Calculated properties

[DFT-HSE06] LaYO3 [P3m1]: computed smallest direct gap = 6.000 eV
[mBJ] SnGeO4 [No. 31], +2% uniaxial deformation along [100]: mean electron mass = 0.26 electron masses
[PET-OMat-S (machine-learned potential)] Sc2Nb2AuAg [P1], P1 order: shear modulus (Hill average) = 33.07 GPa, Young's modulus (Hill average) = 89.54 GPa, highest zone-centre vibration of the computed cell = 268.8 cm⁻¹, energy relative to the Cm order = -5.168 meV/atom
[vdW-DF-C09] rhombohedral CrCl3 [No. 148], -2.25% uniaxial deformation along [11-20]: computed band gap = 1.53 eV [observed: unstrained CrCl3 (R-3): optical gap = 1.76 eV (single crystal, low-temperature absorbance)]
[DFT (LDA)] rhombohedral BN: elastic constant C33 = 42.09 GPa, elastic constant C44 = 8.06 GPa
[SevenNet-0 (machine-learned potential)] In2CuAu3 [No. 187], at a pressure of 12 GPa: volume = 16.9 Å³ per atom
[MACE-MPA-0 (machine-learned potential)] Ba4Sb3 [No. 220] (remark: without LO-TO splitting): top optical phonon = 98 cm⁻¹
[DFT (LDA)] HfMo3S8 [No. 187]: volume = 17.7 Å³ per atom
[DFT-PBE] Ag2LiGe [No. 225]: density = 7.376 g/cm³, mean distance to the nearest neighbour = 2.785 Å, lattice constant a = 6.431 Å, mean distance from the Ge site to its 8 nearest neighbours = 2.785 Å [observed: a = 6.326 Å (diffraction)]
[DFT-PBE] ZrHfO4 [No. 115], +2% uniaxial deformation along [110]: volume = 11.6 Å³ per atom
[GW (G₀W₀@PBE)] tetragonal perovskite TiBaO3, -0.5% uniaxial deformation along [100]: computed band gap = 3.32 eV [observed: unstrained TiBaO3 (tetragonal, P4mm): band gap = 3.2 eV (approximate)]
[WC] WHfO4 [No. 123], +1.5% uniaxial deformation along [001]: density of states within about 0.2 eV of the Fermi level = 0.773 states/eV per atom
[DFT-PBE] Ni3PSn2Cl [No. 160]: density of states within about 0.2 eV of the Fermi level = 0.491 states/eV per atom
[DFT-r2SCAN] RbNiCl3 [P63/mmc], -2.25% biaxial strain in the (0001) plane: volume = 24.0 Å³ per atom [observed: unstrained RbNiCl3 (P63/mmc): volume = 24.74 Å³/atom (diffraction)]
[DFT-r2SCAN] Ti3BaO6 [No. 123] (remark: doubtful: it includes the strain energy of another functional's geometry): energy of formation = -3.00 eV per atom
[DFT-PBEsol] W2CsN6 [No. 227]: volume = 16.8 Å³ per atom
[DFT (LDA)] orthorhombic MgSiN2, +4.5% shear, axes [010] and [001]: mean electron mass = 0.38 electron masses
[DFT-PBE] Cs4PbCl6 [R-3c], -2.4% biaxial strain in the (11-20) plane, other dimensions held: energy relative to the unstrained cell = 5.629 meV/atom, mean in-plane stress, positive in tension = -0.824 GPa
[PET-OMat-S (machine-learned potential)] HgCo2Ti [No. 225]: lowest optical phonon at the zone centre (negative if imaginary) = 171.7 cm⁻¹
[PBE+U] ZnMn2O3 [No. 71]: energy of formation = -1.86 eV per atom
[DFT (LDA)] Zr2PbBaO6 [No. 25]: energy of formation = -3.27 eV per atom
[SevenNet-0 (machine-learned potential)] Ni3Pd [No. 47]: lowest optical phonon at the zone centre (negative if imaginary) = 100.3 cm⁻¹
[PET-OMat-S (machine-learned potential)] zinc-blende InSb, +2% uniaxial deformation along [001] (remark: without LO-TO splitting): top optical phonon = 162 cm⁻¹ [observed: unstrained InSb (F-43m): highest zone-centre phonon = 184.8 cm⁻¹]
[MACE-MPA-0 (machine-learned potential)] NbTaY2O8 [No. 5], +1.5% uniaxial deformation along [001]: volume = 12.8 Å³ per atom